Calculated properties

compound  space group  case  theory  result  expt.
Al4Cu3PdLa2  P-4m2  Si_Al (site 1 of 3), 1/16 substitution  r²SCAN  cell parameter a 4.295 Å; unit-cell edge length c 10.21 Å; ⟨d⟩ from the doped site to its 4 NNs 2.452 Å; relative change in volume per atom -0.604 %  -
In3NP2  I-4m2  O_P, 1/10 substitution  r²SCAN  cell parameter a 3.920 Å; unit-cell edge length c 16.66 Å; ⟨d⟩ from the doped site to its 4 NNs 2.275 Å; relative change in volume per atom -2.698 %  -
Ge2Bi2Te5  P1  Br_Te (site 10 of 10), 1/20 substitution  GGA-PBEsol  cell parameter a 7.435 Å; b 7.458 Å; unit-cell edge length c 11.29 Å; ⟨d⟩ from the doped site to its 5 NNs 3.161 Å; relative change in volume per atom 0.016 %  -
Ga2Cu3Mg (10-10) surface  P6_3/mmc  10.8 Å thick film  r²SCAN+rVV10  theoretical bandgap energy 0.00 eV  -
AuPdMg3 (010) surface  Cmcm  7.9 Å thick film  PET-OMat-S (machine-learned potential)  surface formation energy 0.63 J/m2  -
NaKO  Cmmm  -  RPA@r²SCAN  ΔE_mix vs. P42/mnm K2O and P42/mnm Na2O 15.92 meV atom⁻¹  -
Pb2AsI  R3m  Vac_Pb[0] (6-fold site), cell size N_atoms = 28  r²SCAN+SOC  D(E) averaged from about 0.4 eV below to about 0.4 eV above EF 0.300 states/eV per atom  -
BiAuSr  P-6m2  -  r²SCAN  V/N 30.7 Å^3/atom  BiAuSr (P63/mmc): volume 28.80 Å³/atom (diffraction)